We ran LDA on K2HgSiSe4 (space group I-42m) (+1.2% uniaxial strain along [001]) and found that its calculated Eg^dir is 1.881 eV.
When GaAlBP3 (space group Imm2) (on the lattice of GaAlBAs3) is calculated with PBEsol, the calculated Eg^dir is 0.954 eV.
When Ca₂CdZn₃Te₆ (space group No. 156) is calculated with HSE06, the calculated Eg^dir is 2.022 eV and the hole eff. mass (directional harmonic avg.) is 0.396 m0.
We ran HISS on Na₂InGaSe₄ (space group No. 82) and found that its calculated Eg^dir is 2.959 eV.
When CdTiSeO₆ (space group No. 149) (on the lattice of CdTiTeO6) is calculated with GW (G0W0@r2SCAN), the calculated Eg^dir is 3.388 eV.
When Na3AlP2 (space group Ibam) is calculated with HLE17, the calculated Eg^dir is 2.374 eV.
When WSe2 (space group R3m) (on the lattice of WS2) is calculated with r2SCAN+rVV10, the calculated Eg^dir is 1.867 eV. As measured, unstrained WSe2 (2H, P63/mmc) has a smallest direct gap of 1.71 eV (77 K, A exciton transition energy, exciton binding not added).
When BaInBi (space group No. 156) is calculated with HSE06, the calculated Eg^dir is 0.692 eV and the hole eff. mass (directional harmonic avg.) is 0.191 m0.
We ran HISS on Ag₂HgSiSe₄ (space group No. 121) (+2.25% shear strain between [110] and [001]) and found that its calculated Eg^dir is 1.453 eV, its E_strain is 0.871 meV atom⁻¹ and its τ_shear is 0.463 GPa.
When GaAlN₂ (space group No. 129) (+3% shear strain between [110] and [001]) is calculated with mBJ, the calculated Eg^dir is 3.638 eV.
When Hf3N4 (space group C2/m) (-2.25% biaxial strain in the (001) plane, other dimensions held) is calculated with HSE06, the calculated Eg^dir is 1.767 eV. Experiment gives unstrained Hf3N4 (I-43d) a band gap of 2.05 eV (soft X-ray absorption and emission spectroscopy).
When YVS₄ (space group No. 2) is calculated with r2SCAN+D3(BJ)-ATM+SOC, the calculated Eg^dir is 1.683 eV.
When BaPdO3 (space group P6322) is calculated with r²SCAN, the calculated Eg^dir is 2.118 eV.
We ran r2SCAN+rVV10 on HfSe₃ (space group No. 11) (-1.5% biaxial strain in the (001) plane) and found that its calculated Eg^dir is 0.631 eV.
When Ag₂InGaTe₄ (space group No. 82) (at 8 GPa) is calculated with HSE06, the calculated Eg^dir is 1.537 eV. When AgGa0.5In0.5Te2 (alloy, I-42d) is measured, the band gap is 1.16 eV (film, 295 K, optical absorption edge).
When Ge₂SiN₄ (space group No. 74) (-2.25% biaxial strain in the (001) plane, other dimensions held) is calculated with HSE06, the calculated Eg^dir is 3.913 eV.
When Ga₅P₂As₂Sb (space group No. 119) is calculated with HSE06, the calculated Eg^dir is 1.314 eV.
When SrNiTeO₆ (space group No. 149) (+3.6% biaxial strain in the (0001) plane, other dimensions held) is calculated with PBEsol, the calculated Eg^dir is 1.006 eV.
When half-Heusler VCoGe is calculated with HSE06, the calculated Eg^dir is 2.213 eV, the hole eff. mass (directional harmonic avg.) is 1.248 m0, the polycrystalline shear modulus in the Voigt-Reuss-Hill approximation is 101.9 GPa, the modulus of elasticity (Hill average) is 262.4 GPa, the elastic stiffness constant C11 is 340.4 GPa and the elastic stiffness constant C12 is 139.5 GPa.
We ran r2SCAN+D3(BJ) on chalcopyrite MgGeP₂ (+2.4% uniaxial strain along [001]) and found that its calculated Eg^dir is 1.870 eV. Measurements on unstrained MgGeP2 (sphalerite, F-43m) find a band gap of 2.0 eV.
We ran r2SCANh on AgGaSeTe (space group No. 24) and found that its calculated Eg^dir is 1.305 eV.
When BaSWO6 (space group P3) is calculated with DD-r2SCANH, the calculated Eg^dir is 6.125 eV.
We ran DD-r2SCANH on Ga₂GeSe (space group No. 122) and found that its calculated Eg^dir is 1.209 eV.
We ran DD-PBE0 on ScBiSbInO₆ (space group No. 146) (at 8 GPa) and found that its calculated Eg^dir is 4.091 eV.
We ran LDA on FrBe₂BO₃F₂ (space group No. 155) and found that its calculated Eg^dir is 5.304 eV.
We ran r2SCAN+D3(BJ)-ATM on Hf₃SnO₈ (space group No. 121) and found that its calculated Eg^dir is 4.568 eV.
When beta-Si3N4 (space group P63/m) (at 3 GPa) is calculated with HSE06, the calculated Eg^dir is 6.089 eV. Experiment gives Si3N4 (Fd-3m) at ambient pressure a band gap of 5.05 eV.
When BaTa₂O₆ (space group No. 162) (+1.6% biaxial strain in the (0001) plane, other dimensions held) is calculated with LDA, the calculated Eg^dir is 4.045 eV. In experiments on unstrained BaTa2O6 (tetragonal, P4/mbm), the band gap is 3.8 eV.
We ran mBEEF on MgLa₂SiO₆ (space group No. 87) (+2.4% biaxial strain in the (001) plane) and found that its calculated Eg^dir is 4.608 eV.
When Mg₂CdZnTe₄ (space group No. 115) is calculated with r²SCAN, the calculated Eg^dir is 2.020 eV.
When MgZn₄SeTe₄ (space group No. 44) (+1.2% uniaxial strain along [001]) is calculated with LDA, the calculated Eg^dir is 1.239 eV.
We ran HSE06 on anatase TiO₂ (space group No. 141) (-1% biaxial strain in the (100) plane) and found that its calculated Eg^dir is 3.975 eV. Experiment gives unstrained TiO2 (anatase, I41/amd) a smallest direct gap of 3.5 eV.